AgInCuSn [Pm]; GGA-PBEsol; lattice constant a: 5.484 Å; lattice constant b: 4.246 Å; lattice constant c: 6.716 Å; density: 8.603 g/cm³; mean distance to the nearest neighbour: 2.701 Å; β of the conventional cell: 91.41 °
BiScO<sub>3</sub> (bismuth scandate) [P3m1]; GGA-PBEsol; lattice constant a: 3.565 Å; lattice constant c: 5.967 Å; density: 7.636 g/cm³; mean distance to the nearest neighbour: 2.212 Å; shortest distance from Bi to another atom: 2.270 Å
Ba<sub>3</sub>Ni<sub>4</sub>Ge<sub>12</sub>Si<sub>4</sub> [I4/mmm]; GGA-PBE; lattice constant a: 6.281 Å; lattice constant c: 22.91 Å
NaBiS<sub>2</sub> (sodium bismuth sulfide) [R-3m]; GGA-PBEsol; lattice constant a: 4.015 Å; lattice constant c: 20.18 Å; density: 5.238 g/cm³; mean distance to the nearest neighbour: 2.842 Å; shortest distance from S to its first shell of neighbours: 2.821 Å; longest distance from S to its first shell of neighbours: 2.907 Å
Na2SnCr3O8 [P63mc]; PBE+U; lattice constant a: 6.127 Å; lattice constant c: 10.09 Å
BaP<sub>2</sub>V<sub>2</sub>O<sub>8</sub> [P-3]; PBE+U; lattice constant a: 5.311 Å; lattice constant c: 8.697 Å
Ga<sub>3</sub>Al<sub>3</sub>PSb<sub>5</sub> [P3m1]; DFT-LDA; lattice constant a: 4.229 Å; lattice constant c: 20.76 Å; density: 4.802 g/cm³; mean distance to the nearest neighbour: 2.560 Å
CdCrSe2 [R3m], +1% uniaxial strain along [11-20]; GGA-PBEsol; lattice constant a: 4.148 Å; lattice constant c: 20.50 Å; density: 5.218 g/cm³; mean distance to the nearest neighbour: 2.517 Å; shortest distance from Cd to its first shell of neighbours: 2.614 Å; longest distance from Cd to its first shell of neighbours: 2.643 Å
ScAlN<sub>2</sub> [C2/m]; GGA-PBEsol; lattice constant a: 10.03 Å; lattice constant b: 3.022 Å; lattice constant c: 5.259 Å; density: 4.225 g/cm³; mean distance to the nearest neighbour: 2.093 Å; β of the conventional cell: 99.47 °
cubic CsPbF3 [Pm-3m], +1% uniaxial strain along [111]; DFT-LDA; lattice constant a: 4.720 Å; density: 6.271 g/cm³; mean distance to the nearest neighbour: 2.552 Å; shortest distance from F to its first shell of neighbours: 2.360 Å; longest distance from F to its first shell of neighbours: 2.360 Å; mean transverse strain: -0.417 % [measured: unstrained CsPbF3 (Pm-3m): a = 4.803 Å (298 K, neutron powder diffraction), density = 6 g/cm³]
rock-salt sodium bromide; r²SCAN; lattice constant a: 5.932 Å; density: 3.274 g/cm³; mean distance to the nearest neighbour: 2.966 Å; shortest distance from Br to its first shell of neighbours: 2.966 Å; longest distance from Br to its first shell of neighbours: 2.966 Å [measured: a = 5.96 Å (rock-salt (B1), 298 K), density = 3.205 g/cm³ (cubic, 290.65 K)]
Ba2SrP2O8 [R-3m]; GGA-PBEsol; lattice constant a: 5.513 Å; lattice constant c: 20.60 Å; density: 5.073 g/cm³; mean distance to the nearest neighbour: 1.782 Å